First-principles data

## URhGa₅ (P4/mmm), +2.4% [100] uniaxial strain
MACE-MPA-0 (machine-learned potential) results
E_strain: 5.431 meV per atom
tension-positive uniaxial stress: 3.910 GPa

## CuIr₇ (Fm3̄m)
SevenNet-0 (machine-learned potential) results
incompressibility: 297 GPa

## Mn₃B₄ (Immm), at 8 GPa
SevenNet-l3i5 (machine-learned potential) results
cell volume per atom: 7.7 Å³ per atom
measured: Mn3B4 (Immm) at ambient pressure: volume 8.24 Å³/atom (diffraction)

## Hf₂V₇C₆ (P1)
PET-OMAD-S (machine-learned potential) results
softest optical mode frequency at q = 0 (negative if unstable): 127.6 cm^-1

## Ta₂SiC (P6₃/mmc)
v2-sregTM results
D(E) averaged from about 0.2 eV below to about 0.2 eV above E_F: 0.326 states/eV per atom

## HfNi4Hg (F-43m)
r2SCAN results
incompressibility: 193 GPa

## Zr₂NbW₈ (C2/m), at 6 GPa
PBEsol results
cell volume per atom: 16.2 Å³ per atom

## PbGe₄Se₅ (Immm)
HSE06 results
theoretical band gap: 0.25 eV

## Ga₄BN₂P₃ (R3m)
PET-OMAD-S (machine-learned potential) results
enthalpy of formation: 0.06 eV per atom

## Ca₆SO₂I₆ (P3̄1m)
rVV10 results
harmonic average of the effective mass of holes over crystal directions: 0.563 m₀
Voigt–Reuss–Hill shear modulus: 10.14 GPa
polycrystalline Young's modulus (Hill): 27.15 GPa
elastic stiffness c11: 54.51 GPa
elastic stiffness c12: 32.78 GPa

## VB₄ (Immm)
PBEsol results
cell volume per atom: 7.7 Å³ per atom

## BaPbAu₂As₂ (P3̄m1)
HSE06 results
remark: doubtful: it includes the strain energy of another functional's geometry
enthalpy of formation: -0.56 eV per atom

## Ge₂H₇NS (Cc)
rVV10 results
CBM effective mass: 0.53 m₀

## AlB₆As₇ (R3)
PET-OMat-S (machine-learned potential) results
incompressibility: 114 GPa

## La₂Pt₈NiPd (P6/mmm), -2% (101̄0) biaxial strain
PBEsol results
D(E) averaged from about 0.4 eV below to about 0.4 eV above E_F: 0.702 states/eV per atom
E_strain: 15.04 meV per atom
average in-plane stress (tensile positive): -6.961 GPa

## Sr₂CuH₆ (P3̄m1)
r2SCAN results
incompressibility: 53 GPa